Calculated properties

| crystal | symmetry | theory | remark | calculated band gap [eV] | experiment |
|---|---|---|---|---|---|
| SrMg5Sb4 | #164 | HSE06 | - | 0.87 | - |
| Al5Sb3Te3 | #25 | HSE06 | - | 1.48 | - |
| Ag6MgS4 | #137 | HSE06 | - | 1.41 | - |
| CuGaSnS4 | I-4 | HSE06 | - | 2.21 | - |
| BaYCuS3 | #63 | an optimally tuned hybrid with spin-orbit coupling | - | 2.60 | - |
| CdBeS2 | Pna21 | HSE06 with spin-orbit coupling | - | 3.58 | - |
| Hf3O3N2 | #63 | DD-r2SCANH with spin-orbit coupling | - | 5.24 | - |
| Mg3WO6 | R-3 | HSE06 | - | 4.84 | - |
| Ac3Pt8Au | #160 | r2SCAN | - | 0.00 | - |
| Li3YS3 | #148 | HSE06 | - | 3.98 | - |
| chalcopyrite CaGeN2 | - | HSE06 | - | 4.03 | - |
| wurtzite-stannite Cu2MgSiS4 | - | DD-r2SCANH with spin-orbit coupling | - | 3.43 | band gap = 3.2 eV (powder, UV/Vis/NIR diffuse reflectance) |
| Sc2FeC2 | #12 | r2SCAN | - | 0.00 | - |
| PtTeI2 | #11 | HSE06 | without spin-orbit coupling | 0.14 | - |
| paraelectric SbSI | Pnma | HSE06 | - | 2.29 | optical gap = 1.95 eV (paraelectric, 300 K, optical absorption edge) |
| OsSi2 | #64 | HSE06 | - | 1.43 | band gap = 1.4 eV (orthorhombic) |